* MoSTe, sheet: PBE (remark: doubtful) ionization potential 5.46 eV
* CoNiGeSi [Pm, #6]: PBEsol formation energy per atom -0.47 eV per atom
* ZrCrMo4N6 [P3m1, #156]: PBE volume 10.2 A^3/atom
* Se5S [P1], +1% uniaxial strain along [001]: r²SCAN+D3(BJ) energy difference ΔE with respect to the unstrained lattice 0.185 meV per atom, σ_uniaxial (tensile > 0) 0.247 GPa
* Co2FeTl [Fm-3m, #225]: PBEsol D_calc 11.87 g/cm³, average nearest-neighbor distance ⟨d_NN⟩ 2.580 Å, lattice parameter along the a axis 5.958 Å, average nearest-neighbor distance at the 8-coordinate Tl site 2.580 Å
* WRuO4 [P-6m2, #187]: PBE+D3(BJ) formation energy per atom -1.12 eV per atom
* ordered In0.2Al0.8N [R3m, #160]: PBEsol directional harmonic mean hole mass ⟨1/m_h*⟩⁻¹ 0.707 m0
* CsRbTiCl6 [F-43m, #216]: PBEsol (remark: doubtful) directional harmonic mean hole mass ⟨1/m_h*⟩⁻¹ 1.713 m0
* CuCrHfSe4 [P2/m, #10], +2% strain along the [001] axis, no transverse cell relaxation: HSE06 largest single-site spin moment (m_max) 3.122 μ_B
* Pb2ZrTaO6 [Fm-3m]: MACE-MPA-0 (machine-learned potential) G_VRH 54.59 GPa, Hill-averaged Young's modulus 146.3 GPa, elastic constant C11 253.1 GPa, elastic constant C12 102.1 GPa, elastic constant C44 43.83 GPa, Hill-averaged Poisson ratio 0.340
* Pb2ZrTiO6 [Pmm2], started as Pm: SevenNet-l3i5+D3(BJ) (machine-learned potential) ΔE (vs. Pmm2 phase) 0.00 meV per atom
* B3 zinc oxide, uniaxially strained by +3% along [111]: RPBE volume 12.8 A^3/atom; vs observed: unstrained ZnO (P63mc): volume 11.90 Å³/atom (293 K, diffraction)
* MnPTe3 [C2/m, #12]: SCAN net magnetization 0.00 μB/atom
* AgLi3Se2 [R-3m, #166]: PBEsol (remark: without LO-TO splitting) ω_max(Γ) 444 1/cm
* CoPd5Cl2, free-standing 2D crystal: PBE near-Fermi-level density of states (DOS, window half-width ≈ 0.2 eV) 1.185 states/eV per atom, spin polarization near E_F -58.29 %, largest single-site spin moment (m_max) 2.326 μ_B
* VMo3N4 [P-3m1, #164]: PET-OMat-S (machine-learned potential) formation energy per atom -0.66 eV per atom
* H2SeO3 [P1, #1]: r²SCAN+D3(BJ) lattice parameter along the a axis 4.504 Å, cell length b 5.058 Å, c lattice constant 5.787 Å, D_calc 3.363 g/cm³, average nearest-neighbor distance ⟨d_NN⟩ 1.213 Å; vs observed: H2SeO3 (P212121): density 3.004 g/cm³ (given as specific gravity)
* sulfur [P3_221, #154]: PBEsol D_calc 2.137 g/cm³, average nearest-neighbor distance ⟨d_NN⟩ 2.069 Å, c lattice constant 4.387 Å, average nearest-neighbor distance at the 6-coordinate S site 2.968 Å; vs observed: S (amorphous): density 2.046 g/cm³
* HfTeF2 [P4/mmm, #123], +1% isotropic strain within the (001) plane: PBEsol lattice parameter along the a axis 4.145 Å, c lattice constant 5.467 Å, D_calc 6.082 g/cm³, average nearest-neighbor distance ⟨d_NN⟩ 2.238 Å, d_min(Hf–first shell) 2.073 Å, maximum first-shell Hf–neighbour separation r_max 2.073 Å
* γ-triphosphorus pentanitride: PBEsol m_e* 0.82 m0
* Nd2NiSn3 [P6/mmm, #191]: PBE volume 25.9 A^3/atom
* NbMoS4 [R3m, #160], uniaxially strained by -0.8% along [1-100]: GFN1-xTB (tight binding) near-Fermi-level density of states (DOS, window half-width ≈ 0.2 eV) 0.739 states/eV per atom, energy difference ΔE with respect to the unstrained lattice 0.349 meV per atom, σ_uniaxial (tensile > 0) -0.955 GPa
* olivine lithium iron phosphate, -2% isotropic strain within the (001) plane: r2SCAN (remark: not the ground state) net magnetization 0.57 μB/atom; vs observed: unstrained LiFePO4 (orthorhombic olivine, Pnma): saturation moment per atom 0.6286 μB (single crystal, in a saturating field, 5 K, pulsed-field magnetization)
* SiGe [Imm2], +0.5% biaxial strain in the (010) plane: GFN1-xTB (tight binding) volume 23.3 A^3/atom
* ordered Hf0.5Ti0.5O2 [P2_12_12, #18]: PBE formation energy per atom -3.29 eV per atom; vs observed: HfTiO4 (orthorhombic alpha-PbO2 type, disordered, Pbcn): formation enthalpy -2034 kJ/mol (powder, 298 K, oxide-melt solution calorimetry with tabulated oxide enthalpies)
* orthorhombic Sb2Se3 [Pnma], +2% biaxial strain in the (100) plane: MACE-MPA-0+D3(BJ) (machine-learned potential) energy difference ΔE with respect to the unstrained lattice 3.905 meV per atom, average in-plane stress (tensile positive) 1.118 GPa
* Pb2TiSnO6 [Fm-3m, #225], uniaxially strained by +1% along [110]: PBE D_calc 8.443 g/cm³, average nearest-neighbor distance ⟨d_NN⟩ 2.147 Å, d_min(Pb–first shell) 2.782 Å, maximum first-shell Pb–neighbour separation r_max 2.947 Å, mean ε_trans -0.293 %
* Pb2HfZrO6 [I4mm, #107]: MACE-MPA-0 (machine-learned potential) lowest optical-branch frequency at the BZ center (negative for an imaginary mode) -65.80 1/cm
* ordered Sc0.5In0.5N [P3m1, #156]: MACE-MPA-0 (machine-learned potential) formation energy per atom -0.84 eV per atom
* ordered CdSe0.75Te0.25 [P3m1, #156], -2.4% isotropic strain within the (0001) plane: bond-order (force field) volume 28.2 A^3/atom
* Sr2CaF6 [Immm, #71], external pressure of 15 GPa: PBEsol lattice parameter along the a axis 3.809 Å, cell length b 5.407 Å, c lattice constant 11.39 Å, D_calc 4.659 g/cm³, average nearest-neighbor distance ⟨d_NN⟩ 2.286 Å, d_min(F–first shell) 2.256 Å
* NiAs-type chromium monotelluride, uniaxially strained by -1% along [11-20]: WC near-Fermi-level density of states (DOS, window half-width ≈ 0.2 eV) 0.494 states/eV per atom, average Fermi velocity 3.780 10⁵ m/s, spin polarization near E_F 57.32 %, largest single-site spin moment (m_max) 3.735 μ_B; vs observed: unstrained CrTe (NiAs type, P63/mmc): ordered moment 2.45 μB (for Cr)